Computed values

Hf2PtS3Se3, neutral S monovacancy (site 2 of 3) in a sheet, 27-atom cell, from the pure elements; TM (remark: doubtful: it includes the strain energy of another functional's geometry); ΔEf 2.1 eV
Pd8AuSn2 [Immm], neutral Pd vacancy (next to 1 Au, 8 Pd and 3 Sn), 33-atom cell, from the pure elements; r2SCAN meta-GGA; ΔEf 1.0 eV
Ba6Ni2SiO7 [P1], middle pair; r²SCAN+rVV10; total spin magnetic moment of the cell 6 μB; largest single-site spin moment (m_max) 1.432 μB
Fe7Rh [Im-3m, no. 229], neutral Fe monovacancy (next to 6 Fe and 2 Rh), 32-atom cell, Rh-rich; PET-OMat-S (machine-learned potential); ΔEf 2.0 eV
Sr4Bi2S [I4/mmm, no. 139]; DFT (PBEsol); volume per atom 37 Å^3/atom
ScAg8Zn2, (110)-oriented film, about 8 Å thick (on the ordered crystal's own axes), with Au for the outermost Ag; HSE06 hybrid DFT; WF 4.4 eV
Ca2Al2O5 [Ima2], Cu substituting for Ca, 1 in 8; HSE06 hybrid DFT; computed largest energy gap near the Fermi level 3.178 eV; computed E_gap (HOMO-LUMO) 3.178 eV; total spin magnetic moment of the cell 1 μB; largest single-site spin moment (m_max) 0.749 μB
VGa4 [Im-3m]; MACE-MPA-0 (machine-learned potential); volume per atom 19 Å^3/atom
ordered InP0.75Sb0.25 [R3m, no. 160]; DFT (PBEsol); volume per atom 28 Å^3/atom
ScHfP2 [I41/amd], (110) surface, 9.2 Å film; r2SCAN meta-GGA; near-Fermi-level density of states (DOS, window half-width ≈ 0.2 eV) 0.331 states/eV per atom
La4N2O(11-20) surface [R-3m, no. 166], 9.1 Å film; HSE06 hybrid DFT; near-Fermi-level density of states (DOS, window half-width ≈ 0.2 eV) 0.394 states/eV per atom
KLiTiCrSe4 [P2/m, no. 10]; r2SCAN meta-GGA (remark: doubtful: the run may have ended in a false, metastable or unconverged electronic or spin state); near-Fermi-level density of states (DOS, window half-width ≈ 0.4 eV) 0.319 states/eV per atom; DOS spin polarization near EF 99.19 %
MnFeB3(001) surface [Cmcm, no. 63], 5.9 Å film; r²SCAN+rVV10 (remark: doubtful: it includes the strain energy of another functional's geometry); surface formation energy 2.9 J m⁻²
ordered Mg0.25Zn0.75S0.5Te0.5 [Pm, no. 6]; DFT (PBEsol); volume per atom 24 Å^3/atom
Ca2SnTe3(100) surface [Immm, no. 71], 8.9 Å film; DFT (PBEsol); E_vac − E_CBM 3.1 eV
PtTe [R-3m, no. 166]; SG4; near-Fermi-level density of states (DOS, window half-width ≈ 0.4 eV) 0.461 states/eV per atom
La3Pt4Ge2Si2 [Immm], neutral La interstitial, 33-atom cell, from the pure elements; DFT (PBEsol); ΔEf 2.9 eV
Cs2Ga2As2O(110) surface [C2/m, no. 12], 3.8 Å film; r2SCAN meta-GGA; ionization energy 3.2 eV
Cs2K2HgAs2 [R-3m, no. 166], neutral As monovacancy, 28-atom cell; r²SCAN+D3(BJ)-ATM (remark: doubtful); total spin magnetic moment of the cell 0.499 μB; largest single-site spin moment (m_max) 0.014 μB
Pd2Au8Ag(110) surface [C2/m, no. 12], 7.8 Å film; r²SCAN+SOC; WF 5.0 eV
ZrIrSi, (100) film, about 13 Å thick, with Sn for the outermost Si; HSE06 hybrid DFT; near-Fermi-level density of states (DOS, window half-width ≈ 0.2 eV) 0.535 states/eV per atom
BaPd6Si4 [P-6m2], neutral Pd vacancy (11-fold site), 33-atom cell, from the pure elements; r2SCAN meta-GGA; ΔEf 2.0 eV
ordered CdSe0.5Te0.5 [Pmc21, no. 26], S at the Se position, 1 in 8; PET-OMat-S+D3(BJ) (machine-learned potential); substitution energy E_sub -0.2 eV
C11b Ti2Pd, Re at the Pd position, 1 in 9; r²SCAN+SOC (remark: doubtful: it includes the strain energy of another functional's geometry); substitution energy E_sub 0.5 eV
GeSi2 [Pm, no. 6]; r2SCAN meta-GGA; unit-cell parameter a 6.747 Å; lattice constant b 3.899 Å; c-axis lattice parameter 9.542 Å
Zr3Te(110) surface [P4/mmm, no. 123], 5.2 Å film; HISS; WF 3.8 eV
WMo8Pt3 [P2/m, no. 10], neutral Pt-on-Mo antisite defect (site 5 of 5), 24-atom cell; HSE06 hybrid DFT; near-Fermi-level density of states (DOS, window half-width ≈ 0.4 eV) 0.602 states/eV per atom
ordered Hf0.625Ti0.375C [C2/m, no. 12]; MS-PBEl (remark: doubtful: it includes the strain energy of another functional's geometry); E_mix (ref. TiC and HfC, both P63/mmc) 32.78 meV atom⁻¹
Hf2NbTe6 [C2/m, no. 12]; rVV10; ΔHf -0.6 eV per atom
Ag6Ga4Al2Se9S3 [P1]; PET-OMat-S+D3(BJ) (machine-learned potential); modulus of rigidity (Hill average) 16.38 GPa; VRH Young's modulus 43.64 GPa; maximum phonon frequency at Γ (simulation cell) 421.3 cm-1; E_mix (ref. Ag3Ga2AlSe6 and Ag3Ga2AlS6, both I-4) 1.131 meV atom⁻¹; ν_VRH 0.332; polycrystalline P-wave velocity 3.512 km s⁻¹
cubic perovskite BaMoO3 [Pm-3m, no. 221], Se at the Mo position, 12.5% Se; PBEsol+DMFT; largest long-lived d-shell local moment in the paramagnetic state 1.310 μB; largest equal-time local magnetic moment of any d shell 2.071 μB
SrTa2O6 [Pnma, no. 62], Ru at the Ta position, 1 in 8; r2SCAN meta-GGA; computed largest energy gap near the Fermi level 1.366 eV; computed E_gap (HOMO-LUMO) 1.366 eV; vs experiment: undoped SrTa2O6 (Pnma): band gap 4.4 eV (powder, diffuse-reflection absorption spectroscopy)